First-principles data

formula, symmetry, system, theory, remark, result, lab value
HgP4, P41212, -, PET-OMat-S (machine-learned potential), without LO-TO splitting, top optical phonon 424 cm⁻¹, -
GdBi2O4I, P4/mmm, 4 GPa, PBEsol, -, lattice constant a 3.882 Å; lattice constant c 9.179 Å; density 9.197 g/cm³; mean distance to the nearest neighbour 2.401 Å; shortest distance from Gd to its first shell of neighbours 2.382 Å; longest distance from Gd to its first shell of neighbours 2.382 Å, "GdBi2O4I (P4/mmm) at ambient pressure: a = 3.926, c = 9.578 Å (powder, diffraction)"